Computed values

We ran r²SCAN+rVV10 on AsTeTh (space group No. 139) and found that its calculated density is 8.85 g cm⁻³, its energy relative to competing phases is -53 meV/atom, its cohesive energy is 5.36 eV atom⁻¹ and its Fermi-level density of states is 0.27 per eV per atom.
When Al2InPt3 (space group No. 191) is calculated with DFT-r2SCAN, the calculated density is 11.52 g cm⁻³, the energy relative to competing phases is 123 meV/atom, the cohesive energy is 5.26 eV atom⁻¹ and the Fermi-level density of states is 0.26 per eV per atom.
When ThIr2Si2 (space group I4/mmm) is calculated with DFT-PBEsol, the average linear CTE at 300 K from full quasi-harmonic PBEsol calculations is 7.0 ppm/°C and the proportion of the expansion from γ > 0 modes offset by γ < 0 modes at 300 K in PBEsol is 0.0 %.
We ran DFT-PBEsol on HfZr2Au (space group P42/mmc) and found that its minimum eigenvalue of the electron-phonon resistivity tensor ρe-ph at 300 K is 47.15 μΩ-cm, its maximum-to-minimum directional resistivity ratio is 1.02, its phonon-limited electrical resistivity at 77 K from the Ziman formula is 8.66 μΩ-cm, its phonon-limited TCR at 300 K is 0.35 % per K, its electron momentum relaxation time at 300 K (Drude model) is 6.8 fs and its plasma frequency (PBEsol) is 3.87 eV.
When AsIn3Se3 (space group No. 156) is calculated with r²SCAN+rVV10, the V/N is 27.6 Å3/atom.
We ran DFT-r2SCAN on GaGe3Ir4 (space group No. 6) and found that its magnetization M is 0.00 μB/atom.
We ran r²SCAN+rVV10 on Cl3Pd (space group No. 71) and found that its magnetization M is 0.03 μB/atom.
When ClMoNa3O4 (space group No. 129) is calculated with r²SCAN, of the electrons alone, at long wavelengths, the optical refractive index is 1.607 and the double refraction is 0.003.
We ran a calculation of effective masses (r²SCAN on HSE06's structure, without spin-orbit coupling) on GaS (space group No. 58) and found that its r2SCAN-calculated average mh* is 0.87 m₀, its m*_DOS,e is 1.95 m₀, its smallest principal value of the conduction-band effective mass tensor is 0.48 m₀, its maximum directional electron effective mass is 1.09 m₀, its interband spacing to the next-higher band at the electron band edge is 0.26 eV and its density of states effective mass of holes mdh is 1.52 m₀.
When BrCuP4S3 (space group No. 2) is calculated with DFT-HSE06, the calculated Eg^dir is 3.11 eV.
We ran r²SCAN+rVV10 on Na3CuI4 (space group I-43m) (no spin) and found that its heat of formation is -1.05 eV atom⁻¹.
When Ba3Pd (space group No. 164) is calculated with isotropic Eliashberg theory in PBEsol, the Tc (isotropic Migdal–Eliashberg) is 0.0 K.
When CdSiSe2S (space group C2/m) is calculated with r²SCAN with independent particles and HSE06's gap, at long wavelengths, the static birefringence Δn (IPA) is 0.087 and the static refractive index in the independent-particle approximation is 2.33.
We ran DFT-PBEsol on F3LiNa2 (space group No. 12) and found that its calculated density is 2.77 g cm⁻³.
When O6Ta2Zn (space group No. 146) is calculated with G0W0@r²SCAN, the min. Eg^dir (G0W0, r2SCAN start) is 5.33 eV and the offset of the smallest direct gap above the band gap in G0W0 starting from r2SCAN is 0.07 eV. When O6Ta2Zn (Pbcn) is measured, the band gap is 4.36 eV.
When LiNbSi2O7·3H2O (space group No. 1) is calculated with DFT-r2SCAN, the V/N is 9.6 Å3/atom.
We ran isotropic Eliashberg theory in r²SCAN on H8Rh3 (space group No. 139) and found that its isotropic Eliashberg Tc (r2SCAN) is 0.0 K.
We ran HSE06 with spin-orbit coupling on KAg2As (space group I4/mmm) and found that its calculated VBM–CBM gap is 0.94 eV.
We ran r²SCAN+rVV10 on AsBa2 (space group No. 166) and found that its minimum plasma energy over polarizations is 0.95 eV, its solar absorptance of a flat surface is 74 %, its negative of the ratio of the real to the imaginary part of the permittivity at 1550 nm is 0.00, its 1550 nm reflectivity is 25 % and its reflectance difference between polarizations at 1550 nm is 2 points.
When Ba2CaPbF8 (space group I4/mmm) is calculated with DFT-r2SCAN, the high-frequency dielectric constant is 2.49, the minimum optical vibrational frequency is 74 cm⁻¹ and the frequency of the highest phonon mode is 370 cm⁻¹.
We ran DFT-r2SCAN on LaN2PaSe (space group No. 38) and found that its heat of formation is -2.09 eV atom⁻¹.
We ran optB86b-vdW on Cl3In (space group No. 12) and found that its V/N is 26.7 Å3/atom.
When baddeleyite-type TiO2 (space group P21/c) is calculated with r²SCAN+rVV10, the magnetization M is 0.00 μB/atom.
When Ca3F4Pb (space group No. 123) is calculated with r²SCAN+rVV10, the calculated density is 4.76 g cm⁻³, the energy relative to competing phases is 6 meV/atom, the cohesive energy is 5.04 eV atom⁻¹ and the Fermi-level density of states is 0.15 per eV per atom.
We ran r²SCAN+U on fluorite-type F2Mn and found that its largest local moment is 4.40 Bohr magnetons, its μ0M is 0.00 T and its energy gain of the FM state over the most stable alternative spin configuration is -7 meV per magnetic atom. As measured, F2Mn (rutile, P42/mnm) has an ordered moment of 5 μB (for Mn).
We ran DFT-HSE06 on Cs2LaYS4 (space group R-3m) and found that its calculated Eg^dir is 3.55 eV.
When AuBiNa2 (space group No. 194) is calculated with HSE06 with spin-orbit coupling, the Eg (HSE06+SOC) is 0.63 eV.
When SmCuS2 (space group P21/c) is calculated with DFT-r2SCAN, the calculated density is 5.97 g cm⁻³ and the energy relative to competing phases is -31 meV/atom.
When FMgNZn (space group No. 26) is calculated with DFT-r2SCAN, the V/N is 16.4 Å3/atom.
When GeAsSe (space group Pnna) is calculated with r²SCAN+rVV10, the V/N is 25.7 Å3/atom. When GeAsSe (Pnna) is measured, the volume is 24.94 Å³/atom (diffraction).
We ran DFT-r2SCAN on ClCs2N9Rb2 (space group No. 201) and found that its magnetization M is 0.00 μB/atom.
When ordered Cs0.5Na0.5F (space group No. 225) is calculated with r²SCAN+rVV10, the calculated density is 4.39 g cm⁻³, the energy relative to competing phases is 313 meV/atom and the cohesive energy is 3.56 eV atom⁻¹.